According to r2SCAN meta-GGA, a (20-21) slab of beta-Ta2N has a work function Φ of 3.64 eV.
At the r2SCAN meta-GGA level, a (211) slab of Co2TiGe (Fm-3m, no. 225) shows a specific surface energy of 2.48 J/m².
According to r2SCAN meta-GGA, a (100) slab of perovskite LaLuO3 has a specific surface energy of 1.18 J/m².
At the r2SCAN meta-GGA level, Hf3In2C2 (R-3m, no. 166) shows a mean atomic volume of 17.2 Å3/atom.
At the r2SCAN meta-GGA level, NiCoTe4 (P2/m, no. 10) shows a ρ_calc of 7.62 g/cm3, a formation energy with respect to competing phases of 43 meV per atom, an E_coh of 3.24 eV per atom and a density of states at the Fermi energy of 0.43 per eV per atom.
At the r2SCAN+rVV10 level, NaLu2CuSe4 (R3m, no. 160) shows a ρ_calc of 6.77 g/cm3, a formation energy with respect to competing phases of 17 meV per atom and an E_coh of 4.78 eV per atom.
According to r2SCAN+rVV10, W2TeSe3 (P-6m2, no. 187) has a ρ_calc of 9.23 g/cm3, a formation energy with respect to competing phases of 36 meV per atom and an E_coh of 5.02 eV per atom.
According to r2SCAN meta-GGA, Zn4GaAl5Se12 (P1, no. 1) has a calculated minimum direct energy gap of 2.80 eV and a calculated Eg (with SOC) of 2.77 eV.
At the r2SCAN meta-GGA level, the (1-10) surface of Zn15Hf16OsO48 (P1) shows a specific surface energy of 1.56 J/m².
According to r2SCAN+rVV10, AgBS2 (I-42d, no. 122) has a mean atomic volume of 15.9 Å3/atom.
At the r2SCAN meta-GGA level, NaMgSF (Pnma, no. 62) shows a modulus of rigidity of 22 GPa and a modulus of elasticity in tension of 56 GPa.
At the r2SCAN meta-GGA level, a (001) slab of K2Th2Se5 (Cmc2_1, no. 36) shows a specific surface energy of 0.24 J/m².
At the r2SCAN meta-GGA level, B8O (R3m, no. 160) shows a magnetization M of 0.00 μ_B/atom.
According to r2SCAN meta-GGA, Tm6Ni3Zn2 (I4/mmm) (remark: 4f moments left out; the magnetic order is undecided) has a highest magnetic moment on any atom of 0.09 μ_B, a μ0M of 0.02 T and a magnitude of the spin polarization at the Fermi level of 0.00 %.
According to r2SCAN meta-GGA, PtGe2 (P2_1/c, no. 14) has a magnetization M of 0.00 μ_B/atom.
At the HSE06 hybrid DFT level, CaGe2O5 (Pbcn, no. 60) shows a calculated minimum direct energy gap of 4.36 eV.
At the r2SCAN meta-GGA level, FeAl3 (P4_2/mnm, no. 136) shows an enthalpy of formation of -0.21 eV per atom. In the lab, FeAl3 (C2/m) shows a formation enthalpy of -105 kJ/mol (298 K).
According to r2SCAN meta-GGA, LiCo2Ni2 (P-3m1, no. 164) has a ρ_calc of 7.38 g/cm3, a formation energy with respect to competing phases of 70 meV per atom, an E_coh of 4.02 eV per atom and a density of states at the Fermi energy of 0.82 per eV per atom.
According to BEEF-vdW, on RPBE's structures, a (0001) slab of LiHf2ZrS6 (P-31m, no. 162) (slab: large) has an energy of adsorption Ead of oxygen at the BEEF-vdW level of 0.11 eV.
At the r2SCAN meta-GGA level, Mn3FeNiBi2 (Ima2) shows a ρ_calc of 8.85 g/cm3, a formation energy with respect to competing phases of 113 meV per atom, an E_coh of 3.36 eV per atom and a density of states at the Fermi energy of 0.26 per eV per atom.
At the r2SCAN+rVV10 level, a (112) slab of In2WO4 (P2_12_12_1, no. 19) (remark: perhaps lowered by a distortion) shows a specific surface energy of 0.45 J/m².
According to r2SCAN+U+rVV10, dehydroxylated pyrophyllite (Al2Si4O11) (P-1, no. 2) has a calculated band-gap energy of 4.84 eV.
At the r2SCAN meta-GGA level, Cu3Mg2SbO6 (C2/m, no. 12) shows a mean atomic volume of 11.8 Å3/atom.
According to HSE06 hybrid DFT, BaSrLaAlO5 (Fmmm, no. 69) has an enthalpy of formation of -3.13 eV per atom.
According to r2SCAN meta-GGA, a (0001) slab of Hf24In7Ga8B24 (P-62m, no. 189) (remark: on (0001), next to In) has a r²SCAN barrier height ΔE‡ for dissociating adsorbed H2O of 1.23 eV, a r2SCAN activation energy for H2O dissociation from the gas phase of 1.03 eV, an E_ads(dissociated H2O, adjacent fragments, r2SCAN) of 0.36 eV and a transition-state energy ETS for dissociative adsorption of H2O (r²SCAN) of 1.03 eV.
According to r2SCAN+rVV10, NaSnP (R-3m, no. 166) has a magnetization M of 0.00 μ_B/atom.
According to r2SCAN meta-GGA, KBaTi4Si8O24 (C2/m, no. 12) (remark: the magnetic order is undecided) has a magnetization M of 0.08 μ_B/atom.
According to r2SCAN+rVV10, Mg2Hg8SeS9 (P1) has a calculated band-gap energy of 1.40 eV.
According to r2SCAN meta-GGA, a (131) slab of Sc2NiGe6 (Cmmm, no. 65) (spin-unpolarized) has a work function Φ of 4.26 eV.
At the r2SCAN meta-GGA level, the point defect V(N)⁰ in Sc4InN5 (I4/m, no. 87) shows a M_tot(with vacancy) − M_tot(pristine) of 0.00 μ_B.
According to r2SCAN+rVV10, Sc2Si2Te3S3 (P1, no. 1) has a magnetization M of 0.00 μ_B/atom.
According to an estimate of Ce³⁺'s light (PBEsol ΔSCF and a learned potential's force constants, scaled to measurement), γ-Ca2SiO4 (Pnma, no. 62) (site: Ca2) has an estimated photon energy of 5d → 4f emission from trivalent cerium of 3.04 eV.